GaBNSb in P3m1 | DFT (LDA) | computed bandgap energy: 0.0 eV
C18H12N2S2 in P-1, at 4 GPa | HSEsol (remark: doubtful: the result may owe much to the strain of another method's geometry) | computed bandgap energy: 0.0 eV
Sc2S3 (scandium(III) sulfide) in Fddd, No. 70, +1.6% uniaxial strain parallel to [001] | LAK | computed bandgap energy: 1.6 eV [expt.: unstrained Sc2S3 (Fddd): band gap 2.53 eV (powder, diffuse reflection spectroscopy)]
Ag5SbS4 in C2/m, No. 12, uniaxial ε_[100] = +2%, ε⊥ = 0 | DFT-r2SCAN | computed bandgap energy: 0.0 eV [expt.: unstrained Ag5SbS4 (stephanite, Cmc21): band gap 1.6 eV]
Cd8La2SrBa5 in I4/mmm, No. 139, at the lattice parameters of Ba5SrLa2In8 | r2SCAN+SOC | computed bandgap energy: 0.0 eV
InZnGeAs3 in Cm, No. 8 | DFT-PBEsol | computed bandgap energy: 0.0 eV
Mg2AgGaTe3Se in P1 | CAM-B3LYP | computed bandgap energy: 4.4 eV
GaBSi4P2 in I-4, No. 82 | LAK | computed bandgap energy: 0.8 eV
LiBrF6 in R-3m, No. 166 | PBE0 | computed bandgap energy: 5.4 eV
C10H18Br2N4S2Sn in P-1, at 0.5 GPa | DD-PBE0 | computed bandgap energy: 5.6 eV
Nb3ZrSe8 in R-3m, No. 166, +2.4% biaxial strain parallel to (0001), zero out-of-plane strain | vdW-DF-C09 | computed bandgap energy: 0.0 eV
Ga3N2P in Cmc21, No. 36 | DFT-HSE06 | computed bandgap energy: 2.9 eV
Cu3Fe2Ge in P63/mmc, No. 194 | PBEsol+SOC | computed bandgap energy: 0.0 eV
C6H5FN2 in P-1, No. 2, under an applied pressure of 1.5 GPa | DFT (LDA) | computed bandgap energy: 3.4 eV
CoV11 in Immm, No. 71, +1.2% uniaxial strain parallel to [001] | DFT-HSE06 | computed bandgap energy: 0.0 eV
Re3Fe7Ni2Pd2 in P4mm | DFT-HSE06 | computed bandgap energy: 0.0 eV